Calculated properties

formula, space group, theory, remark, formation energy [eV/atom], measured
monoclinic P6Pb2SiZn3, C2, PBEsol+D3(BJ), doubtful: it includes the strain energy of another functional's geometry, -0.02, -
triclinic AlAs4Ga4N, P1, DFT-LDA, -, -0.41, -
monoclinic AgAuBa2O4, C2/m, DFT-LDA, -, -1.73, -
tetragonal Al4Co3Rh, P4/mmm, mBEEF, -, -0.84, -
CrPd2Zn, Fmmm, MACE-MPA-0 (machine-learned potential), -, -0.24, -
rhombohedral Cd4MgS4Se, R3m, PET-OMat-S (machine-learned potential), -, -0.79, -
CuAu-type CuInS2, -, PET-OMAD-S (machine-learned potential), -, -0.51, "CuInS2 (I-42d): formation enthalpy -222 kJ/mol (give or take 0.034, from 902 to 1,110 K, by Knudsen-cell mass spectrometry)"
monoclinic Al2Cu2SSe3, C2, r2SCAN+SOC, -, -0.81, -
monoclinic BCSc4, P2/m, DFT (r2SCAN), -, -0.34, -
monoclinic Hg4S2SeTe, Pm, BEEF-vdW, -, -0.03, -
rhombohedral CaGaRhSr, R3m, DFT (PBEsol), -, -0.46, -
Ti3RhPt2, P4/mmm, hybrid DFT (HSE06), doubtful: it includes the strain energy of another functional's geometry, -0.94, -